With r2SCAN, we obtain for the (100) facet of tetragonal HfPd5Cu2 (I4/mmm) (10.0 Å film) a work function Φ of 4.5 eV.

With PET-OMAD-S (machine-learned potential), we obtain for monoclinic Sn6TeS8 (Cm) (remark: doubtful: it includes the strain energy of another functional's geometry) an excess enthalpy over a mechanical mixture of R-3m Sn2Te3 and R-3m Sn2S3 of 1.950 meV atom⁻¹.

With PBEsol, we obtain for the (100) facet of tetragonal CaZn2AlSi (I-4m2) (6.0 Å film) a work function Φ of 4.0 eV.

With HISS, we obtain for the (100) facet of orthorhombic bismuth manganite (BiMnO3) (Pnma) (5.6 Å film) a computed band gap Eg of 2.1 eV. Experiment gives bulk BiMnO3 (monoclinic distorted perovskite, C2/c) a band gap of 0.9 eV (powder, soft X-ray emission and absorption).

Calculations on the point defect As_S in alpha-yttrium sulfide fluoride (P4/nmm) (1 in 8) with LDA yield a computed energy of the lowest unoccupied state relative to the highest occupied state of 0.000 eV.

Calculations on the (11-20) surface of Nb3TiC2Ge2 (P3m1) (4.7 Å film) with r2SCAN yield a mean distance to the closest neighbouring atom of 2.222 Å, a distance between the top and bottom atomic planes of the slab of 3.604 Å and a shortest interatomic distance of 2.035 Å.

With r2SCAN, we obtain for the (100) facet of tetragonal VPt7 (I4/mmm) (5.8 Å film) a work function Φ of 5.4 eV.

Calculations on the (11-20) facet of trigonal In3GaAs4 (P3m1) (8.4 Å film) with rev-vdW-DF2 yield an electron affinity χ of 4.2 eV.